First-principles data

BAlAsBi in R3m by PBEsol+D3 => average electron effective mass 0.29 m₀
wurtzite CdTe in P63mc, -1.5% uniaxial strain along [0001] by B3LYP => calculated lowest direct band-gap energy E_dir 1.658 eV; vs experiment: CdTe (P63mc): band gap 1.47 eV (film, UV-Vis absorption)